compound; symmetry; case; theory; volume [Å³ per atom]; observed
intermetallic Ru2PdAl2; Fmm2, No. 42; -; r²SCAN+rVV10; 14; -
intermetallic Rh2ZnAl; Fm-3m, No. 225; -; OFR2; 13; -
cesium sodium calcium hydride CsNaCaH4; I4mm, No. 107; -; PBEsol+D3(BJ); 18; -
barium copper silver oxide Ba2Cu3AgO4; C2/m, No. 12; under 1.5 GPa; DFT (PBEsol); 16; -
titanium silicide Ti2Si; I4/mcm, No. 140; -; DFT-LDA; 15; -
Ge3Ga3Sb3SeS2; P31m, No. 157; uniaxial strain ∥ [11-20]: -1%; r²SCAN+D3(BJ); 26; -
BTeF; P3m1, No. 156; -; rev-vdW-DF2; 20; -
B4NAs3; Amm2, No. 38; -; r²SCAN+D3(BJ); 12; -
Au2ZnGeSe4; I-42m, No. 121; -; r2SCAN meta-GGA; 25; -
IrAlO4; Cmmm; -; WC; 10; -
strontium zinc gallium silicide Sr3ZnGa3Si2; P-62m, No. 189; -; MACE-MPA-0 (machine-learned potential); 23; -
intermetallic CaPdAl6; P4/mmm, No. 123; -; r2SCAN meta-GGA; 19; -
cubic spinel cadmium indate; -; -; PET-OMat-S (machine-learned potential); 15; volume 13.75 Å³/atom (diffraction)
Mg4Cd2Te3S3; P1, No. 1; -; PET-OMAD-S+D3(BJ) (machine-learned potential); 27; -
intermetallic W2RuAg; Cmmm, No. 65; -; PET-OMAD-S (machine-learned potential); 15; -
ordered LiBa0.75Sr0.25P; C2/m, No. 12; -; DFT (PBEsol); 24; -
strontium magnesium antimonide SrMg5Sb4; P-3m1, No. 164; -; r2SCAN meta-GGA; 28; -
PdIn; Pm-3m; -2% biaxial strain in the (111) plane; TM; 17; -
lanthanum indium germanide La2InGe; Fm-3m, No. 225; -; SevenNet-0 (machine-learned potential); 29; -
LaCoH6; R-3m; -; DFT-LDA; 8; -
ordered Pt3Si0.5Ge1.5; C2/m, No. 12; -; DFT-LDA; 16; -
zirconium titanium arsenide ZrTiAs; I4/mmm, No. 139; under 15 GPa; rMS-RPBEl; 16; -
calcium gold arsenide CaAuAs; P-6m2, No. 187; uniaxial strain ∥ [1-100]: +3%; PET-MAD-S 1.6 (machine-learned potential); 23; -
NbSn3S8; P-3m1; at 0.5 GPa; rVV10; 23; -